Calculated properties

1. tetragonal Al₂RuNb in I4̄m2: DFT-PBEsol bulk modulus 182 GPa
2. Nb in Im-3m: PET-OMAD-S (machine-learned potential) bulk modulus 147 GPa [experiment: bulk modulus 163.78 GPa (298 K)]
3. Ge2SnN4 in P21/m: PET-MAD-S 1.6+D3(BJ) (machine-learned potential) bulk modulus 164 GPa
4. trigonal Nb₃TaS₈ in P3̄m1: rVV10 bulk modulus 46 GPa
5. monoclinic Ru₂GeSi in P2₁: MACE-MPA-0 (machine-learned potential) bulk modulus 166 GPa
6. monoclinic Al₃GaIn₂P₃N₃ in Cm: SevenNet-0 (machine-learned potential) bulk modulus 82 GPa
7. Sn4Se7S in R3m: PET-OMAD-S (machine-learned potential) bulk modulus 35 GPa
8. rhombohedral Zn₂Hg₂Se₂TeS in R3m: SevenNet-l3i5 (machine-learned potential) bulk modulus 45 GPa
9. monoclinic SnZn₂GeO₆ in C2/m: DFT-PBEsol bulk modulus 127 GPa
10. InGaN2 in P-4m2: DFT-PBE bulk modulus 143 GPa
11. orthorhombic AlSc₂N₃ in Cmc2₁: PET-OMat-S (machine-learned potential) bulk modulus 154 GPa
12. orthorhombic SnSiO₄ in Pnc2: MACE-MPA-0 (machine-learned potential) bulk modulus 137 GPa
13. triclinic Fe₃Mn₃HfSi₄Ge₂ in P1: PET-OMat-S (machine-learned potential) (remark: not the ground state) bulk modulus 155 GPa
14. orthorhombic Ge₃Si₇ in Imm2: PET-OMat-S (machine-learned potential) bulk modulus 77 GPa
15. monoclinic Sn₂ZrGeSi₂N₈ in Pm: PET-OMat-S (machine-learned potential) bulk modulus 129 GPa
16. cubic NaH in Fm3̄m: PBEsol+D3(BJ) bulk modulus 27 GPa [experiment: bulk modulus 19.4 GPa (powder, high-pressure X-ray diffraction)]
17. Pd in Fm-3m: DFT-r2SCAN bulk modulus 186 GPa [experiment: bulk modulus 182 GPa (293 K)]
18. tetragonal ScBaO₂F in P4/mmm: SevenNet-l3i5 (machine-learned potential) bulk modulus 114 GPa
19. rhombohedral Sn₂AuCoHf₂ in R3m: DFT-PBEsol bulk modulus 139 GPa
20. Al3InPAs2Sb in Pmm2: DFT-PBE bulk modulus 60 GPa
21. monoclinic Zn₄Hg₄Se₃STe₄ in Pm: Stillinger-Weber (force field) bulk modulus 59 GPa
22. trigonal YbMg₂SbBi in P3m1: DFT-PBE bulk modulus 39 GPa
23. ZnSiO3 in R32: DFT-PBE bulk modulus 210 GPa [experiment: ZnSiO3 (ilmenite): bulk modulus 216 GPa (K' assumed 4, static compression XRD)]
24. orthorhombic NiCo₂Fe₃ in Cmmm: PET-OMat-S (machine-learned potential) bulk modulus 171 GPa